rhombohedral Al₄C₃ (R-3m), +3% biaxial strain in the (0001) plane / vdW-DF / theoretical band gap 1.41 eV [experimental value: unstrained Al4C3 (R-3m): band gap = 2.3 eV (single crystal, optical absorption)]